DFT results

compound; space group; case; experimental value; functional; remark; volume per atom [Å^3/atom]
GaAlPSb; P3m1; -; -; DFT-PBEsol; -; 24.5
MoRuN2; P3m1; at 15 GPa; -; PET-OMAD-S (machine-learned potential); -; 9.4
SmB5P; P4mm; +1.2% uniaxial deformation along [001]; -; SevenNet-0 (machine-learned potential); -; 11.7
RbCdBr3; P63/mmc; -; -; rSCAN; -; 34.0
Pt7Si4; Imm2; -; -; DFT-PBEsol; -; 14.5
TiMo3N2; Imm2; -1% biaxial strain in the (001) plane; -; PET-MAD-S 1.6 (machine-learned potential); -; 11.8
HfZrSi2O8; I-4m2; -1.5% biaxial strain parallel to (001); -; DFT (LDA); -; 10.4
HfTiNb2C2N2; P3m1; +2% uniaxial deformation along [11-20]; -; DFT-r2SCAN; -; 11.1
rock-salt titanium carbide; Fm-3m; -; volume = 10.13 Å³/atom (diffraction); DFT-PBE; -; 10.2
ZrRuSiN; R3m; -; -; PET-OMat-S (machine-learned potential); doubtful: it relaxed to a cell whose proportions differ from the given one's by over 8%; 14.8
cubic cesium thallium trichloride; Fm-3m; -; -; DFT (LDA); -; 31.6
In3AlP4; Cm; -0.8% uniaxial strain along [001]; -; DFT-r2SCAN; -; 24.2
Zr2GeO6; P-3m1; -; -; rigid-ion Morse (force field); -; 10.4
W3MoTe8; P-6m2; -; -; rev-vdW-DF2; -; 25.4
zircon-type yttrium arsenate; I41/amd; -; volume = 12.40 Å³/atom (diffraction); DFT-PBEsol; -; 13.1
RbPb2PBr2; P-6m2; -1% biaxial strain parallel to (0001); -; DFT-r2SCAN; -; 32.2
Sn3SiGe4; P3m1; -; -; GFN1-xTB (tight binding); -; 27.0
Cr2F5; C2/c; -1.5% uniaxial strain along [010]; unstrained Cr2F5 (C2/c): volume = 12.87 Å³/atom (diffraction); revPBE; -; 13.2
MnCu7Sb4; Amm2; -; -; SevenNet-l3i5 (machine-learned potential); -; 16.7
Sr3Bi4; Fdd2; -; -; DFT-PBEsol; -; 35.4
K4SiCO6; C2; at 8 GPa; -; DFT-PBE; -; 14.7
NbMoN2; P-6m2; -; -; PET-OMAD-S (machine-learned potential); -; 10.2
hafnium ditelluride (HfTe2); P-3m1; -; -; r2SCAN+rVV10; -; 30.8
AlGa3O6; Cm; -; -; GFN1-xTB (tight binding); -; 11.1